First-principles data

Crystal & Symmetry & System & Method & Remark & Result & experiment \\
\hline
RuNi2Cu & P-6m2 & - & r2SCAN+rVV10 & - & density of states N(E) averaged over approximately E$_{F}$ ± 0.2 eV 0.961 states/eV per atom; average electron speed at the Fermi level 3.527 10⁵ m/s & - \\
Fe$_{6}$SiGe$_{2}$ & P-62m, No. 189 & - & r2SCAN meta-GGA & - & theoretical band-gap energy 0.00 eV & - \\
Rb$_{2}$BaThSe$_{4}$ & P2/m, No. 10 & - & r2SCAN meta-GGA & - & static ε$_{r}$ 11.5 & - \\
NbVMo$_{2}$Se$_{8}$ & Pmm2, No. 25 & - & r2SCAN meta-GGA & - & density of states N(E) averaged over approximately E$_{F}$ ± 0.4 eV 0.407 states/eV per atom; spin polarization near the Fermi level -19.07 %; largest local magnetic moment (spin contribution) 0.924 μ_B & - \\
Cu$_{6}$Ag$_{2}$Ge & Imm2, No. 44 & - & optB88-vdW & - & theoretical band-gap energy 0.00 eV & - \\
MgTlO$_{6}$I & P312, No. 149 & at 4 GPa & r2SCAN+rVV10 & - & average volume per atom 11.7 Å^3/atom & - \\
chalcopyrite copper gallium diselenide & - & at 1 GPa & DFT (PBEsol) & - & average volume per atom 21.2 Å^3/atom & CuGaSe2 (I-42d) at ambient pressure: volume 21.76 Å³/atom (293 K, diffraction) \\
β-Si3N4 & P63/m & +1.5% biaxial strain in the (0001) plane & TM & - & average volume per atom 10.7 Å^3/atom & unstrained Si3N4 (P63/m): volume 10.40 Å³/atom (295 K, diffraction) \\
titanium monofluoride (TiF) & R-3m, No. 166 & - & rVV10 & doubtful: the average over energy may be far from the value at the Fermi level itself, and can even change the other way & density of states N(E) averaged over approximately E$_{F}$ ± 0.2 eV 0.366 states/eV per atom; average electron speed at the Fermi level 1.486 10⁵ m/s & - \\
InBr$_{2}$I & C2/m, No. 12 & - & rev-vdW-DF2 & without LO-TO splitting & highest-frequency Γ mode without LO–TO splitting 157 1/cm & - \\
BaAs & P-62m, No. 189 & - & M05-2X & - & theoretical lowest direct bandgap 3.302 eV & - \\
Cd$_{2}$Sn$_{2}$As$_{2}$BiSb & C2, No. 5 & - & SevenNet-l3i5+D3(BJ) (machine-learned potential) & - & lowest zone-center optical phonon frequency (negative if imaginary) 29.55 1/cm & - \\
Sc$_{2}$InGaN$_{4}$ & R3m, No. 160 & +2.4% strain applied along the [0001] axis & DFT (PBEsol) & - & theoretical lowest direct bandgap 1.224 eV & - \\
La$_{2}$PdCu$_{3}$ & Pmm2, No. 25 & - & WC & - & density of states N(E) averaged over approximately E$_{F}$ ± 0.2 eV 0.663 states/eV per atom & - \\
LaCu2BiO2Se2 & P4mm & +0.5% biaxial strain in the (100) plane & HSE06 hybrid DFT & - & average volume per atom 17.9 Å^3/atom & - \\
Ir2PdLi3 & Cmmm & on the lattice of Ir2PdZn3 & r2SCAN+rVV10 & - & density of states N(E) averaged over approximately E$_{F}$ ± 0.2 eV 0.840 states/eV per atom & - \\